{"compound": "8H-ZnS", "system": "under uniaxial strain of +3% in the [0001] direction", "method": "r2SCAN", "lowest q = 0 optical phonon frequency ν_opt (minus sign if imaginary) [1/cm]": 33.83, "average high-frequency dielectric constant": 5.438, "orientationally averaged refractive index in the long-wavelength limit": 2.332, "lab value": "unstrained ZnS (sphalerite, F-43m): refractive index 2.37 (at 589 nm, mineral); unstrained ZnS (zinc blende, F-43m): electronic permittivity 5.1"}
{"compound": "B4 ZnO", "system": "-0.8% equibiaxial strain in (0001)", "method": "Tersoff (force field)", "remark": "without LO-TO splitting", "highest phonon wavenumber at q = 0 (without LO–TO splitting) [1/cm]": 671, "lab value": "unstrained ZnO (P63mc): highest zone-centre phonon 551.7 cm⁻¹ (single crystal, 10 K, inelastic neutron scattering)"}